Sc3RhSi3 (Pnma) by r2SCAN → bulk modulus 127 GPa
Sr32V7WN32 (#1) by r2SCAN → density 4.66 g/cm³, energy above competing phases 23 meV/atom, cohesive energy 4.59 eV/atom
6H-SiC (#186), substitutional arsenic impurity at the carbon site by the study of a defect in HSE06 (with r2SCAN's lattice and size correction) → defect's donor level by HSE06, below the conduction-band bottom 0.13 eV, defect's deepest level by HSE06, from the nearer band edge 0.13 eV
Tl2PbO4 (#62) by HSE06 → volume 14.7 Å³/atom
KNaTiO3 (#15) by HSE06 → net moment 0.00 μB/atom
MgTa2O6 (#136), compare: structure by RPBE against the same structure relaxed again → energy in RPBE above the lower structure in its try's report 9 meV per atom
Th2C2Te (C2/m) by HSE06 → volume 21.7 Å³/atom
ordered Hg0.2Cd0.8S (#160) by HSE06 → theoretical band gap 1.50 eV
Mg31WC48 (#8) by r2SCAN → volume 10.8 Å³/atom
In2O(PO4) (#2) by the study of doping limits (r2SCAN+rVV10, against HSE06's band edges) → n-type doping limit below the conduction-band bottom -0.05 eV, p-type doping limit above the valence-band top 0.97 eV
CdZn3S4 (I-42m), (110) surface, against: water by band alignment in G0W0 (on r2SCAN's bands) → ionisation energy by G0W0 7.32 eV, electron affinity by G0W0 4.02 eV, margin for making hydrogen at pH 7 by G0W0 0.01 eV, margin for making oxygen at pH 7 by G0W0 2.07 eV, limiting margin for splitting neutral water by G0W0 at the most stable face 0.01 eV
(011)-oriented CuSc8Al7F48 surface (#2) by r2SCAN (remark: may be polar) → surface energy 0.78 J/m2
(111)-oriented Nb3Cr3N surface (#227) by RPBE → adsorption energy of H by RPBE -0.891 eV
TiCo6Ge6 (P6/mmm) by r2SCAN → shear modulus 113 GPa, Young's modulus 283 GPa
Ti2Sn3O10 (#136) by HSE06 → theoretical band gap 3.77 eV
Fe6AlGe (#166), face: (1 1 0) by r2SCAN → surface energy of the lowest termination of (110) 1.45 J/m², work function of the lowest termination of (110) 4.44 eV
hP12-WB2 by r2SCAN → bulk modulus 337 GPa; vs experiment: bulk modulus 349 GPa (powder, ultrasonic)
BaBAsO5 (P3121), (10-10) surface by r2SCAN+rVV10 → surface energy 0.66 J/m2
Hf2AgN (Cmcm), neutral N vacancy by r2SCAN → change of the net moment by a vacancy 0.00 μB
(010)-oriented AgAsSe surface (#62) by r2SCAN → work function 5.20 eV
K2AuBi (Cmcm), neutral K vacancy by r2SCAN → change of the net moment by a vacancy 0.00 μB
MnMoO4 (#2) by r2SCAN+U → theoretical band gap 2.67 eV
Ti7VO8(SO4)8 (#1) by HSEsol → density 2.91 g/cm³, energy above competing phases 0 meV/atom
(210)-oriented NbRu2Be surface (#225) by r2SCAN → work function 4.03 eV
(041)-oriented BaCuZn2 surface (#63) by r2SCAN → work function 2.94 eV
(001)-oriented ScTi2N2 surface (#12) by r2SCAN → surface energy 2.20 J/m2
rhombohedral AgSbTe2 by r2SCAN → density 7.09 g/cm³, energy above competing phases 20 meV/atom, cohesive energy 2.59 eV/atom, states at Fermi level 0.22 per eV per atom; vs experiment: AgSbTe2 (Fm-3m): density 7.12 g/cm³ (X-ray density)
AgMg2GaS4 (#121) by a calculation of effective masses (r2SCAN on HSE06's structure, without spin-orbit coupling) → distance from the electrons' edge to the other spin's 0.00 eV, electrons' distance to the next band at their edge 0.98 eV, holes' least distance to the next band, among the states near their edge 0.24 eV, hole mass in the lightest direction 2.31 mₑ, hole mass in the heaviest direction 6.12 mₑ, distance from the holes' edge to the other spin's 0.00 eV
Li2Cu3Zn (#166) by r2SCAN → bulk modulus 79 GPa
Ca16TiSi7O32 (P1) by r2SCAN → volume 12.4 Å³/atom
Mg4Hg11MoSe16 (#42) by HSE06 → theoretical band gap 0.00 eV
(010)-oriented Sc5Pd2Ga5 surface (#71) by PBEsol → work function 3.85 eV